DFT results

r2SCAN+SOC gives ordered Ga$_{0.75}$Al$_{0.25}$N in P3m1 an energy of formation of -0.9 eV/atom.
DFT-PBEsol predicts that ordered Cd$_{0.5}$Zn$_{0.5}$Se in P3m1 has an energy of formation of -0.6 eV/atom.
SCAN predicts that Al$_8$P$_2$Bi$_3$Sb$_3$ in P3m1 (remark: doubtful: it includes the strain energy of another functional's geometry) has an energy of formation of -0.2 eV/atom.
DFT-PBEsol gives Al$_2$YbLaO$_6$ in P-3m1 (P = 10 GPa) (remark: 4f levels left out) a hole mass (harmonic mean over directions) of 1.666 m_e.
DFT-PBE gives NiPt$_3$Ge$_2$Si$_2$ in Pm (+1.2% axial strain in the [010] direction) (remark: doubtful) an energy relative to the unstrained cell of 0.883 meV/atom.
DFT-PBE gives Cu$_3$Ag$_3$N$_2$ in P-4m2 (remark: without LO-TO splitting) a top optical phonon of 690 cm-1.
PET-OMat-S (machine-learned potential) gives TaScMg$_2$ in Pmm2 ((001) in-plane biaxial strain of +0.8%) an energy relative to the unstrained cell of 1.052 meV/atom and a mean in-plane stress, positive in tension of 1.005 GPa.
MACE-MPA-0 (machine-learned potential) predicts that Hf$_2$GeSiO$_8$ in C2 has a volume of 22 Å³/atom.
DFT (r2SCAN) predicts that alpha-MoB$_2$ has an elastic Debye temperature of 768.2 K. In experiments on MoB2 (phase not stated), the Debye temperature is 534 K (calorimetric, low temperature, acoustic modes only convention, low-temperature heat capacity).
r2SCAN0 predicts that Sc2LuAlO6 in P-6m2 (at 6 GPa) has a computed band gap of 6.4 eV.
DFT-PBEsol predicts that a 2D sheet of VHgSe$_2$S (keeping the HgPSe$_2$S lattice) has an electron affinity of 5.0 eV.
r2SCAN+rVV10 predicts that ordered In$_{0.5}$Ga$_{0.5}$S in P-6m2 ((0001) biaxial strain, ε$_∥$ = +4.5%, ε$_⊥$ = 0) has a lowest optical phonon at the zone centre (negative if imaginary) of 19.56 cm⁻¹.
DFT (r2SCAN) predicts that Sr2H3I in P-3m1 (+2% uniaxial strain along [1-100], other dimensions held) has a hole mass (harmonic mean over directions) of 0.380 m_e.
DFT (r2SCAN) predicts that Cd3Zn2S3Se2 in Cm (+1.5% uniaxial strain along [001]) has a longest distance from Se to its first shell of neighbours of 2.668 Å and a mean transverse strain of -0.437 %.
GLLB-SC gives ScYAl2O6 in P-3m1 (at 10 GPa) a hole mass (harmonic mean over directions) of 1.324 m_e.
revTPSS gives ordered AlAs$_{0.5}$Sb$_{0.5}$ in R3m (remark: doubtful: it includes the strain energy of another functional's geometry) an energy of formation of -0.2 eV/atom.
DFT (r2SCAN) predicts that ordered Pd$_2$Si$_{0.5}$Ge$_{0.5}$ in P-6m2 has a density of states within about 0.2 eV of the Fermi level of 0.435 states/eV per atom.
DFT-PBEsol predicts that Al$_2$Ga$_2$P$_3$As in Pm ((100) in-plane biaxial strain of +3.6%) has a longest distance from Al to its first shell of neighbours of 2.443 Å and a strain normal to the (100) plane of -1.712 %.
GLLB-SC predicts that HfZrGe2O8 in P2 (-0.5% biaxial strain in the (100) plane) has a computed smallest direct gap of 6.358 eV.
DFT-PBEsol gives monoclinic ZrO$_2$ in P2$_1$/c a mean electron mass of 1.40 m_e.
DFT-PBE gives Mg$_3$O$_2$Se in P-3m1 (keeping the Mg$_3$O$_2$S lattice) (remark: doubtful: differences from other cells or methods may come from unequal k-meshes, smearings or other settings) an elastic constant C44 of 85.85 GPa, a Poisson's ratio (Hill average) of 0.282, a longitudinal speed of sound in a polycrystal of 7.357 km/s, a transverse speed of sound in a polycrystal of 4.052 km/s and an elastic Debye temperature of 584.9 K.
SevenNet-l3i5 (machine-learned potential) gives Zn$_2$Mg$_5$O$_7$ in R-3m (+3% axial strain in the [11-20] direction) a volume of 10 Å³/atom.
DFT-PBE gives TaBiBa$_2$O$_6$ in P4/mmm an energy of formation of -2.4 eV/atom.
RPBE gives Be in P6$_3$/mmc a volume of 8 Å³/atom. Measurements on it find a volume of 8.11 Å³/atom (diffraction).